Calculated properties

| compound | symmetry | case | theory | result | observed |
|---|---|---|---|---|---|
| palladium | - | (1 1 1) face, 13.4-Å-thick slab | LDA | work function φ 5.7 eV | work function 5.44 eV ((111) face) |
| trigonal GaAl5Sb6 | No. 156 | - | r²SCAN | calculated largest eigenvalue gap in the neighborhood of the Fermi level 1.004 eV; calculated HOMO-LUMO gap 1.004 eV | - |
| wakefieldite (yttrium orthovanadate) | - | - | PBEsol | formation energy -3.1 eV/atom | - |
| tetragonal GeHf5N8 | No. 82 | neutral hafnium vacancy (V_Hf) (site 1 of 2), supercell of 28 atoms | r2SCANh | calculated largest eigenvalue gap in the neighborhood of the Fermi level 1.308 eV; calculated HOMO-LUMO gap 0.728 eV; total spin magnetic moment of the cell 4 μB; largest local magnetic moment (spin contribution) 0.586 μB | - |
| tetragonal FeCoPd | No. 107 | (1 0 0) face, 5.8-Å-thick slab | PBEsol | electronic density of states near the Fermi level (within about 0.2 eV) 0.853 states/eV per atom; spin polarization P close to the Fermi level -62.22 %; largest local magnetic moment (spin contribution) 2.991 μB | - |
| orthorhombic AlB2N3 | No. 44 | (1 0 0) face, 4.1-Å-thick slab | HSEsol | calculated energy band gap 2.4 eV | - |
| FeCoNi | I4mm | - | PBEsol | electronic density of states near the Fermi level (within about 0.2 eV) 1.132 states/eV per atom; ⟨vF⟩ 2.653 10⁵ m/s; spin polarization P close to the Fermi level -64.37 %; largest local magnetic moment (spin contribution) 2.485 μB | - |
| tetragonal Zr2Ir | No. 140 | silicon-for-iridium substitution (Si_Ir), site fraction 1/8 | PBEsol | electronic density of states near the Fermi level (within about 0.4 eV) 1.161 states/eV per atom | - |
| trigonal HfZr3P4I4 | No. 156 | - | PBE+D3(BJ) | average volume per atom 26 A^3/atom | - |
| monoclinic AlIn2GaTeSe3 | No. 8 | - | PET-OMAD-S+D3(BJ) (machine-learned potential) | isotropic shear modulus μ (Hill approximation) 18.43 GPa; Young's modulus (Voigt–Reuss–Hill average) 46.94 GPa; maximum zone-centre phonon frequency ω_max of the modelled cell 358.7 cm⁻¹; In3GaTeSe3–Al3GaTeSe3 mixing energy (Cm endmembers as reference) 10.47 meV atom⁻¹ | - |
| monoclinic InGaO3 | C2/m | (100) surface, 12.7 Å film | PBEsol | calculated energy band gap 1.8 eV | bulk InGaO3 (β-Ga2O3 type, C2/m): band gap 3.3 eV (approximate) |
| trigonal HfTi2N3 | No. 164 | (10-10) face, 5.3-Å-thick slab | r2SCAN+SOC | electronic density of states near the Fermi level (within about 0.2 eV) 0.398 states/eV per atom | - |